Computed values

According to DFT-PBEsol, LuO4Ta (space group Cmc21) has a static ε_r of 26.1. Experimentally, LuO4Ta (M'-type fergusonite, P2/a, P2/c) has a static permittivity of 16.2 (ceramic, 300 K, infrared reflectivity fit).

According to r²SCAN+rVV10, Ni5Sn (space group Cmmm) has a cell volume per atom of 11.8 Å³ per atom.